DFT results

Ta3CP2 (space group R32, #155) | GGA-PBEsol | formation energy from the elements -0.59 eV atom⁻¹
Al2NP (space group R3m, #160), neutral nitrogen vacancy defect, 28-atom cell, from the pure elements | r²SCAN (remark: doubtful: it includes the strain energy of another functional's geometry) | energy of formation 4.12 eV
MgCdSSe (space group P3m1), (11-20) surface, 8.4 Å film | DFT-LDA | E_vac − E_VBM 6.28 eV
Sb2Se3 (space group Pnma, #62), atomically thin sheet, 2 layers | r²SCAN+D3(BJ) | E_vac − E_VBM 5.13 eV [measured: Sb2Se3 (orthorhombic, Pbnm setting, Pnma): ionisation energy = 5.13 eV ((100) face, XPS valence band edge and secondary electron cut-off)]
rock-salt NaBr (space group Fm-3m), neutral Br vacancy, 32-atom cell | GGA-PBE | average nearest-neighbor outward relaxation at the defect site 0.044 Å | maximum atomic displacement in the host lattice 0.044 Å
BaSrCa2Nb4O12 (space group I4mm, #107) | GGA-PBE | crystal density 5.346 g cm⁻³ | average nearest-neighbor distance 2.158 Å | unit cell dimension a 8.150 Å | lattice constant c 8.124 Å | average distance from Ba to its 12 nearest neighbors 2.905 Å | average distance from Sr to its 12 nearest neighbors 2.873 Å
monoclinic NaNiO2 | GGA-PBEsol | minimum distance between any two atoms 1.897 Å
Ga3AlAs4 (space group P3m1, #156), neutral arsenic vacancy defect (site 4 of 4), 32-atom cell | HSE | calculated maximum gap around the Fermi energy 0.292 eV | calculated E_LUMO − E_HOMO 0.000 eV [measured: Ga0.75Al0.25As (alloy, F-43m): band gap = 1.81 eV (film, 300 K, direct, reflectivity)]
WMo3Te8 (space group P-6m2, #187), neutral tungsten-on-molybdenum antisite defect (site 1 of 2), 36-atom cell, from the pure elements | PET-OMat-S (machine-learned potential) (remark: doubtful: it includes the strain energy of another functional's geometry) | energy of formation 0.60 eV
SnSiO4 (space group Cc, #9) | GGA-PBE (remark: doubtful) | harmonic average of the effective mass of holes over crystal directions 5.745 m_0
Sn2AsBr (space group Pmn2_1, #31), atomically thin sheet, 1 layer | DFT-LDA | EA 4.60 eV
NaLi7HfO6 (space group P1, #1) | GGA-PBE | average volume per atom 9.7 Å^3/atom
W2B (space group I4/mcm, #140), neutral tungsten vacancy defect, 24-atom cell | r²SCAN | average nearest-neighbor outward relaxation at the defect site -0.040 Å | maximum atomic displacement in the host lattice 0.111 Å
Ru3Ni2Si10 (space group Immm) | GGA-PBE | average volume per atom 14.4 Å^3/atom
TiNbGe4 (space group F222) | GGA-PBEsol | average volume per atom 15.7 Å^3/atom
BiSbSe2Te, neutral Te vacancy (next to 4 Bi and 2 Sb) in a sheet, 20-atom cell | vdW-DF-cx | total spin moment m_s of the cell 0.032 μ_B | maximum site-projected spin moment 0.008 μ_B
Sn2S2SeTe (space group P3m1, #156) | r²SCAN+rVV10 | DOS near E_F (about ±0.4 eV) 0.187 states/eV per atom
Sr4TeSe3 (space group Pm-3m, #221) | PET-OMAD-S (machine-learned potential) | bulk modulus B_0 46 GPa
Co2TiSnO6 (space group R3, #146) | rigid-ion Morse (force field) | transverse elastic wave velocity in the polycrystal 3.402 km/s | Θ_D (elastic) 508.4 K
HfTiSn2S8 (space group C2/m, #12) | GGA-PBE (remark: doubtful: it includes the strain energy of another functional's geometry) | energy of mixing ΔE_mix (reference states: TiSnS4 and HfSnS4, both in space group Imma) 2.612 meV per atom
CdInAlO4 (space group R3m, #160), chlorine at the oxygen position (site 2 of 4), under +1.5% of biaxial strain in the (0001) plane (on the ordered crystal's own axes), 25% Cl | GGA-PBEsol | unit cell dimension a 3.370 Å | lattice constant c 31.77 Å | average distance from the dopant site to its nearest neighbor 2.528 Å | relative change in volume per atom 19.26 %
stibnite-type Bi2S3 | PBE+D3(BJ) | electron band mass 0.43 m_0 [measured: electron mass = 0.76 m_e (polycrystal, 3.4e+19 carriers per cm³, 295 K)]
HfSSe (space group P3m1), neutral Hf vacancy, under +1.5% of biaxial strain in the (0001) plane, 27-atom cell | rev-vdW-DF2 | calculated maximum gap around the Fermi energy 1.121 eV | calculated E_LUMO − E_HOMO 1.121 eV
InGaBiI (space group P6_3mc, #186), (10-10) surface plane, 13.2 Å film | PBE+D3 (remark: doubtful: it includes the strain energy of another functional's geometry) | surface formation energy 0.25 J/m2